VSc3O (space group P4/mmm) by DFT-r2SCAN → volume 18 Å³/atom
Pd2BiTe3 (space group P21) by DFT-r2SCAN → volume 25 Å³/atom
orthorhombic lanthanum dititanate (space group Cmc21) by DFT-HSE06 → volume 13 Å³/atom; vs observed: La2Ti2O7 (P21): volume = 12.65 Å³/atom (diffraction)
α-FeB2O4 by DFT-r2SCAN → volume 8 Å³/atom
MgSi (space group P21/m) by DFT-PBEsol → volume 19 Å³/atom
lithium tetrafluoroantimonate (LiSbF4) (space group P213) by r²SCAN+rVV10 → volume 13 Å³/atom
MoTa12O33 (space group C2) by DFT-HSE06 → volume 14 Å³/atom
BiMg2O6As (space group Cmcm) by DFT-r2SCAN → volume 13 Å³/atom
hexavanadium tridecaoxide (V6O13) (space group C2/m) by DFT-HSE06 → volume 11 Å³/atom; vs observed: volume = 11.49 Å³/atom (diffraction)
Ti8BC3 (space group R-3m), no spin by DFT-r2SCAN → volume 13 Å³/atom
In2Sr3P4 (space group Pnnm) by r²SCAN+rVV10 → volume 27 Å³/atom
AlTcHf2 (space group P4/mmm) by DFT-r2SCAN → volume 18 Å³/atom
NdBiO2Br2 (space group P4mm) by r²SCAN+D4 → volume 21 Å³/atom
Bi2NiTi4 (space group I4/mcm) by DFT-r2SCAN → volume 19 Å³/atom
Ga4GeSb2Se (space group I-42m) by r²SCAN+rVV10 → volume 26 Å³/atom
CuPbTlAs2S5 (space group P-1) by r²SCAN+rVV10 → volume 23 Å³/atom
Mo3BaTe3 (space group P63/m) by r²SCAN+rVV10 → volume 26 Å³/atom
VLa3Si6O18 (space group P1) by DFT-r2SCAN → volume 14 Å³/atom
GaZnAsS (space group R3m) by DFT-r2SCAN → volume 21 Å³/atom
VFe15Rb16F48 (space group Fmmm) by r²SCAN+U → volume 15 Å³/atom
Ti6C2N (space group C2/m) by DFT-r2SCAN → volume 13 Å³/atom
Mo4P7O24 (space group P-1) by r²SCAN+U → volume 14 Å³/atom
Cu4ZrSc5 (space group P4mm) by DFT-r2SCAN → volume 18 Å³/atom
NiLa (space group Cmcm), without spin polarization by DFT-r2SCAN → volume 23 Å³/atom